Sn2Li2Te3 [R-3m]
functional: HSE06
calculated smallest direct band-gap energy Eg,dir: 1.03 eV

Tl2Na3 [R-3m]
functional: r²SCAN
density ρ: 5.90 g/cm3
E_hull (compound itself excluded from the hull): 2 meV/atom
cohesive energy (E_coh): 1.63 eV atom⁻¹
total DOS at the Fermi energy: 0.38 per eV per atom

BaGe2 [P6/mmm]
functional: r²SCAN
mean atomic volume: 28.3 Å³ per atom
experiment: BaGe2 (I41/amd): volume = 27.76 Å³/atom (diffraction)

NbTiLaO6 [Pc]
functional: r²SCAN
mean atomic volume: 12.7 Å³ per atom

Zr2Be3Si [Pmmn]
functional: r²SCAN
lowest principal value of ρe-ph at 300 K from the r2SCAN functional: 23.43 μΩ cm
r2SCAN electrical resistivity anisotropy ratio (max/min): 1.11
r2SCAN electron-phonon resistivity at 77 K in the Ziman approximation: 2.31 μΩ cm
temperature coefficient of resistivity (TCR) due to electron-phonon scattering at 300 K: 0.429 % per K
τ_Drude (300 K, r2SCAN): 12.1 fs
unscreened plasma frequency ωp from the r²SCAN functional: 4.07 eV

TiZnRb2O4 [C222_1]
functional: r²SCAN
density ρ: 4.11 g/cm3
E_hull (compound itself excluded from the hull): 12 meV/atom
cohesive energy (E_coh): 4.74 eV atom⁻¹

ZnRh2O4 [Fd-3m], temperature: 300, mass of: Zn, mass: 24.3
functional: Boltzmann equation in r2SCAN, with Zn's mass set to 24.3
r2SCAN Boltzmann-transport lattice thermal conductivity κ_lat at 300 K, averaged over x, y and z, with the mass of one element artificially changed: 66.73 W/(m·K)
largest eigenvalue of κ_lat (r2SCAN, phonon BTE, T = 300 K, one element's mass altered): 66.73 W/(m·K)
smallest principal component of the lattice thermal conductivity tensor at 300 K from the Boltzmann transport equation with r²SCAN and a modified mass for one element: 66.73 W/(m·K)
r2SCAN-BTE phonon thermal conductivity anisotropy factor (highest/lowest direction) at 300 K after changing the atomic mass of one element: 1.00
isotopically pure average lattice thermal conductivity at 300 K (r2SCAN, BTE, one element's mass changed): 66.96 W/(m·K)
mean relative phonon linewidth at 300 K (BTE, r2SCAN, one element's mass changed): 0.7 %

NaAlVO4F [C2/c]
functional: HSE06
calculated bandgap: 4.80 eV